Calculated properties

1. Ag₂TeCl₆ (space group R-3), under biaxial strain of +0.5% in the (11-20) plane: rev-vdW-DF2 calculated direct band gap 2.351 eV
2. AgAu₃Al₄O₈ (space group R-3m): DD-RSH-CAM calculated direct band gap 2.365 eV
3. ZnTlN₃O₆ (space group R3): HSE calculated direct band gap 3.968 eV
4. Rb₂TeBr₂Cl₂I₂ (space group C2/m): TASK calculated direct band gap 2.910 eV
5. NbSI2 (space group C2): r2SCAN+D3(BJ) calculated direct band gap 0.794 eV
6. C₅H₅Cl₃GaN (space group P2₁/c): HSE06+D3(BJ) calculated direct band gap 5.376 eV, G_VRH 4.30 GPa, Young's modulus (Voigt–Reuss–Hill average) 11.22 GPa, polycrystalline Poisson's ratio ν (Hill average) 0.305
7. C₇H₈N₄Te (space group P2₁), at p = 3 GPa: r2SCAN+D3(BJ) (remark: doubtful: the cell isn't fully relaxed) calculated direct band gap 1.310 eV
8. AgBC4PN3 (space group R3m), -2.4% uniaxial strain along [11-20]: HSE calculated direct band gap 5.184 eV, E_strained − E_unstrained 0.576 meV per atom, stress along the uniaxial loading direction (positive for tension) -0.314 GPa
9. Ba₂PbTe₃ (space group P-3m1), under biaxial strain of +2% in the (0001) plane: HLE16 calculated direct band gap 2.308 eV
10. BeHgZnCdS₄ (space group Cm): DD-RSH-CAM calculated direct band gap 2.602 eV
11. Ba2PbTeO6 (space group C2/m): TASK calculated direct band gap 3.990 eV
12. C₄H₂N₄S₄ (space group C2/c), at p = 1.5 GPa: HSE06+D3 calculated direct band gap 4.398 eV
13. RbK₂Cu₃P₂ (space group R-3m): r2SCAN+rVV10 calculated direct band gap 1.381 eV
14. titania (TiO₂) (space group P3₁21): HSEsol calculated direct band gap 5.137 eV [experiment: TiO2 (anatase, I41/amd): smallest direct gap = 3.5 eV]
15. C₂H₁₀BN (space group P2₁/c): HSE06+D3 calculated direct band gap 7.755 eV
16. C₁₀H₈N₂S₂ (space group P2₁/c), at p = 1 GPa: GW (G0W0@r2SCAN) calculated direct band gap 4.934 eV
17. SrPtCl₆ (space group R-3m): r2SCAN+rVV10 calculated direct band gap 1.867 eV
18. In₃GaSb₄ (space group I-42m), uniaxial strain ε = -1% along [110]: HSEsol calculated direct band gap 0.207 eV
19. Ti3Ni3PtSb4 (space group Cm), on the lattice of Ti3Ni3PtBi4: HSE calculated direct band gap 1.150 eV
20. SnS (space group P21/m), +3% biaxial strain in the (010) plane: GGA-PBEsol calculated direct band gap 1.037 eV [experiment: unstrained SnS (orthorhombic puckered-layer (Pmcn), Pnma): smallest direct gap = 1.28 eV (300 K, polarized reflection/transmission)]
21. fluorite-type silicon dioxide: DD-PBE0 calculated direct band gap 4.387 eV [experiment: SiO2 (P42/mnm): optical gap = 8.75 eV (single crystal, 290 K, optical absorption threshold)]
22. C₄H₄TlI₃N₂ (space group P-1): HSEsol calculated direct band gap 2.849 eV, orientationally averaged effective hole mass (harmonic average) 2.563 m₀
23. Sc₄Ag₄Te₇Se (space group R3m), lattice parameters set to Sc₄In₄Te₇Se values: HSE calculated direct band gap 0.984 eV
24. Sr2Cu2ZnO2Se2 (space group I4/mmm): HSE calculated direct band gap 2.126 eV [experiment: band gap = 2.16 eV (powder, diffuse reflectance)]
25. Mg4ZnSeTe4 (space group I-4m2): vdW-DF2 calculated direct band gap 1.492 eV
26. C₁₄H₃₀Cl₂N₄O₈ (space group P1), at p = 2 GPa: M05-2X calculated direct band gap 8.986 eV
27. calcite-type FeBO3 (space group R-3c): r2SCAN+rVV10 calculated direct band gap 1.672 eV
28. Mg4Be3S6Se (space group R3m): HSE calculated direct band gap 3.575 eV
29. C₄H₅BrClN₃ (space group P-1), at p = 1 GPa: HSE06+D3(BJ) calculated direct band gap 3.358 eV
30. scandium oxide fluoride (ScOF) (space group R-3m): HSE calculated direct band gap 6.317 eV
31. ZrTi4O10 (space group P-3m1): HISS calculated direct band gap 4.893 eV [experiment: Ti0.8Zr0.2O2 (I41/amd): band gap = 3.29 eV (nanostructure, UV/vis spectroscopy)]
32. Cd₃Y₂O₆ (space group R3m), lattice parameters set to Mg₃Y₂O₆ values: HSE calculated direct band gap 2.247 eV